Computed values

| crystal | space group | system | experiment | theory | remark | result |
|---|---|---|---|---|---|---|
| In2 N1 P1 | P3m1 | - | - | GGA-PBE | - | formation energy per atom 0.11 eV atom⁻¹ |
| Ba3 O9 Pb2 Zr1 | P4/mmm | - | - | r²SCAN | doubtful | electronic density of states near the Fermi level (within about 0.4 eV) 0.025 states/eV per atom |
| SnSiGe2 | R3m | - | - | r²SCAN | - | electronic density of states near the Fermi level (within about 0.2 eV) 0.027 states/eV per atom |
| Pt2 Si1 | Fm-3m | - | Pt2 Si1 (I4/mmm): density 16.268 g/cm³ (X-ray) | GGA-PBE | - | unit-cell edge length a 5.740 Å; ρ_calc 14.69 g/cm³; nearest-neighbor distance averaged over all atoms 2.486 Å |
| SrSc2SnO6 | R32 | - | - | SevenNet-0 (machine-learned potential) | - | formation energy per atom -2.72 eV atom⁻¹ |
| Ge3 O8 Ti1 | Immm | constrained to the TiSi3O8 lattice | - | HSE | - | calculated smallest direct gap 3.985 eV |
| As1 Ga1 In2 P2 | P3m1 | constrained to the In2GaP2Sb lattice | - | GGA-PBEsol | - | C44 29.58 GPa; Poisson's ratio (Hill) 0.213; speed of sound (longitudinal, polycrystalline) 4.448 km s⁻¹; transverse sound velocity vt of the polycrystalline aggregate 2.687 km s⁻¹; Debye temperature from elastic constants 297.0 K |
| Pt4 S3 Se5 | P3m1 | P3m1-ordered, unlike-pair fraction 25% | - | rev-vdW-DF2 | - | formation energy per atom -0.40 eV atom⁻¹ |
| C2 Hf1 Si1 | R3m | biaxial ε∥ = -1%, (0001) plane | - | rev-vdW-DF2 | - | volume 13.0 Å3/atom |
| Mg1 Se2 Zn1 | R-3m | - | - | PET-MAD-S 1.6 (machine-learned potential) | - | volume 19.7 Å3/atom |
| Bi1 Ga1 In2 P2 | P3m1 | biaxial ε∥ = -1%, (0001) plane | - | MS2 | - | electronic density of states near the Fermi level (within about 0.2 eV) 0.028 states/eV per atom |
| Ga4PAs2Sb | P1 | P1 order with 60% unlike pairs | - | PET-OMat-S (machine-learned potential) | - | formation energy per atom -0.27 eV atom⁻¹ |
| beta-Sb2Te3 | - | - | Sb2Te3 (R-3m): volume 31.24 Å³/atom (diffraction) | PBE+D3 | - | volume 33.7 Å3/atom |
| Cd1 F4 Sr1 | R-3m | - | - | GGA-PBEsol | - | lowest zone-center optical phonon frequency (negative if imaginary) 83.70 1/cm; mean high-frequency relative permittivity 2.572; directionally averaged long-wavelength refractive index 1.604; birefringence (ne − no) -0.009 |
| 15R-ZnS | R3m | -3% biaxial strain parallel to (0001), zero out-of-plane strain | unstrained ZnS (wurtzite, P63mc): hole mass 0.6 m_e | GGA-PBE | - | harmonic mean of the directional hole effective masses 0.433 mₑ; ΔE vs. the undeformed cell 21.37 meV atom⁻¹; avg. in-plane stress (+ = tension) -5.760 GPa |
| MnFe2 | P-3m1 | -1.5% biaxial strain in the (10-10) plane | - | revTPSS | - | total magnetic moment per atom 1.77 μ_B/atom |
| vacancy-ordered double perovskite Rb2SnBr6 | - | - | - | RPBE | - | volume 42.4 Å3/atom |
| FeB-type YNi | Pnma | - | - | GGA-PBE | doubtful: it includes the strain energy of another functional's geometry | formation energy per atom -0.44 eV atom⁻¹ |
| PtNiSi2 | Cc | - | - | GGA-PBEsol | doubtful: it includes the strain energy of another functional's geometry | ΔE relative to the Pmc21 configuration 5.106 meV atom⁻¹ |
| ZrSnS3Se | P3m1 | -0.75% biaxial strain in the (0001) plane | - | rev-vdW-DF2 | - | calculated smallest direct gap 1.232 eV |
| delta-WN | P-6m2 | - | - | r²SCAN | - | Debye temperature from elastic constants 516.0 K |
| W4S7Se | P3m1 | - | - | GFN1-xTB (tight binding) | - | volume 17.3 Å3/atom |
| ZrSiS4 | R-3m | - | - | LAK | - | electronic density of states near the Fermi level (within about 0.2 eV) 0.457 states/eV per atom |
| MgCdZn2O4 | R3m | - | - | PBE+D3 | - | harmonic mean of the directional hole effective masses 0.662 mₑ |